Simulation summary

vdW-DF2 run on Al2Ga2N3P (space group No. 156) finished: volume per atom = 14 Å3/atom
DFT (PBEsol) run on full-Heusler AlRu2Ti finished: volume per atom = 14 Å3/atom
HSE06 hybrid DFT run on InPt2Zn (space group No. 25), +1% biaxial strain in the (010) plane finished: volume per atom = 16 Å3/atom
rVV10 run on CHgN2 (space group No. 14), -1.5% biaxial strain in the (010) plane finished: volume per atom = 15 Å3/atom; vs expt.: unstrained CHgN2 (P21/c): volume = 15.25 Å³/atom (diffraction)
DFT (PBEsol) run on AlCuRh2 (space group No. 99) finished: volume per atom = 13 Å3/atom
optPBE-vdW run on TiNbMoSi6 (space group P2) finished: volume per atom = 14 Å3/atom
r2SCAN meta-GGA run on GeMg2S6Sn (space group No. 146) finished: volume per atom = 20 Å3/atom
SOGGA run on AlB2-type B2Hf (space group No. 191), +1% uniaxial strain along [1-100] finished: volume per atom = 10 Å3/atom; vs expt.: unstrained B2Hf (P6/mmm): volume = 9.90 Å³/atom (diffraction)